Simulation summary

formula & symmetry & case & theory & remark & result & experiment \\
\hline
LiFeVO4 & P4322 & - & r2SCAN+U & - & shear modulus μ 61 GPa; E-modulus 162 GPa & - \\
SrThO3 & R3c & - & r2SCAN & - & bulk modulus K 111 GPa & - \\
Rh$_5$Pd$_2$ & R-3m, No. 166 & - & PBEsol & - & ρ$_{calc}$ 12.51 g/cm3; signed distance to the hull of all other phases (positive above) 19 meV per atom; DOS at the Fermi level 1.55 per eV per atom & - \\
ZnBeSi2N4 & I-4 & - & HSE06 & - & calculated energy band gap 4.79 eV & - \\
ordered Mg$_{0.6}$Zn$_{0.4}$O & C2/m, No. 12 & - & r2SCAN & - & volume 9.5 Å³/atom & - \\
Li$_2$VO$_3$(OH) & P2$_1$, No. 4 & - & r2SCAN+rVV10 & - & magnetic moment per atom 0.00 Bohr magnetons per atom & - \\
Hg$_3$Cd$_8$TcTe$_8$Se$_4$ & Cm, No. 8 & - & r2SCAN+rVV10 & the magnetic order is undecided & magnetic moment per atom 0.00 Bohr magnetons per atom & - \\
Ti$_5$N$_4$ & P-1, No. 2 & - & r2SCAN & - & ΔH$_f$ -1.82 eV atom⁻¹ & - \\
In$_2$Bi (11-20) & P6$_3$/mmc, No. 194 & - & r2SCAN+rVV10 & - & γ$_{surf}$ 0.44 J/m² & - \\
garnet-type Ca$_3$Zn$_3$Te$_2$O$_{12}$ & - & - & HSE06 & - & volume 12.5 Å³/atom & volume = 12.60 Å³/atom (diffraction) \\
RhIrO$_4$ & Cmmm, No. 65 & - & r2SCAN & - & magnetic moment per atom 0.00 Bohr magnetons per atom & - \\
Pm2Zr2O7 & Fd-3m & (111) surface & r2SCAN & - & γ$_{surf}$ 1.10 J/m² & - \\
arsenic(III) telluride (As$_2$Te$_3$) & P2$_1$/c, No. 14 & - & r2SCAN+rVV10 & - & bulk modulus K 20 GPa & As2Te3 (C2/m): bulk modulus = 24 GPa (powder, high-pressure X-ray diffraction) \\
Ti5Ge3 & P63/mcm & - & r2SCAN & - & ΔH$_f$ -0.75 eV atom⁻¹ & formation enthalpy = -558 kJ/mol, or -0.723 eV per atom (give or take 0.052, by the third law with an estimated entropy, at 298 K, by Knudsen effusion mass spectrometry) \\
Sr2SnO4 & Cmce & - & r2SCANh & - & magnetic moment per atom 0.00 Bohr magnetons per atom & - \\
V$_2$GeSiAs$_2$ & P-4m2, No. 115 & - & revTPSS & - & ΔH$_f$ -0.46 eV atom⁻¹ & - \\